Crystal; Symmetry; Functional; Volume per atom [A^3/atom]; measured
silver mercury sulfide (Ag2HgS2); P21/c; DFT-r2SCAN; 23.9; volume = 20.34 Å³/atom (diffraction)